Computed values

r²SCAN run on BaTa₂O₆ in P-31m finished: average volume per atom = 16 Å³ per atom
r²SCAN run on Tl₂WO₄ in P-3m1 finished: average volume per atom = 20 Å³ per atom
r²SCAN run on BaGaSiH in P3m1 finished: average volume per atom = 21 Å³ per atom [expt.: volume 21.11 Å³/atom (diffraction)]
r²SCAN run on Ga₂₇SiAs₂₆ in F-43m finished: average volume per atom = 23 Å³ per atom
r²SCAN+rVV10 run on antiperovskite Ba₃SnO finished: average volume per atom = 32 Å³ per atom [expt.: volume 32.34 Å³/atom (diffraction)]
r²SCAN+rVV10 run on YGaCl in P-3m1 finished: average volume per atom = 24 Å³ per atom
HSE run on Zn₁₆AsS₁₅ in I-43m finished: average volume per atom = 20 Å³ per atom
r²SCAN run on Ga₃₂As₃₁N in P-43m, NSP calculation finished: average volume per atom = 22 Å³ per atom
r²SCAN run on YMg₂Si₂ in P4/mmm finished: average volume per atom = 20 Å³ per atom
r²SCAN run on Ca₂Ir₂Zn in Immm, NSP calculation finished: average volume per atom = 20 Å³ per atom